Simulation summary

Ca₂In₃Si₂ (space group C2/m); r2SCAN; atomic volume 23.7 Å³ per atom
ScMgCoPt (space group F4̄3m); r2SCAN; atomic volume 15.9 Å³ per atom
Zn₄Al₅ (space group I4/mmm); r2SCAN; atomic volume 15.4 Å³ per atom
Rb₃TaS₄ (space group Pnma); r2SCAN+rVV10; atomic volume 31.5 Å³ per atom
Sr₂Rh₂O₇ (space group Fd3̄m); r2SCAN; atomic volume 12.9 Å³ per atom
NbCu₃Zn₂ (space group P4/mmm); r2SCAN; atomic volume 13.2 Å³ per atom
CaFe₁₂B₆ (space group R3̄m); r2SCAN; atomic volume 10.5 Å³ per atom
Rb₃La₂ScTe₆ (space group C2/m); r2SCAN+rVV10; atomic volume 38.2 Å³ per atom
La₃AgMn₄O₁₂ (space group P2); r2SCAN+U; atomic volume 11.5 Å³ per atom
Cs₃NaRe₆(CN)₆S₈ (space group Pmna); r2SCAN; atomic volume 22.6 Å³ per atom
Mg₆Ga₁₀Al (space group P3̄1m); r2SCAN; atomic volume 18.8 Å³ per atom
ScAu (space group Pm3̄m); r2SCAN; atomic volume 19.4 Å³ per atom; vs measured: volume 19.14 Å³/atom (diffraction)